Calculated properties

Formula	Symmetry	Case	Method	Remark	Highest zone-center phonon frequency [cm⁻¹]	measured
HgP2	Pna21, #33	-	PET-OMat-S (machine-learned potential)	without LO-TO splitting	445	-
ferroelectric LiNbO3	R3c, #161	(11-20) biaxial strain, ε∥ = +1%, ε⊥ = 0	PET-OMat-S (machine-learned potential)	without LO-TO splitting	844	unstrained LiNbO3 (R-3): highest zone-centre phonon 738 cm⁻¹ (powder, Raman scattering)
NaAg4Br5	I4/mmm, #139	(001) biaxial strain, ε∥ = +1.6%, ε⊥ = 0	PBEsol	without LO-TO splitting	162	-
Au2HgSiTe4	I-42m, #121	-	PET-OMat-S (machine-learned potential)	without LO-TO splitting	304	-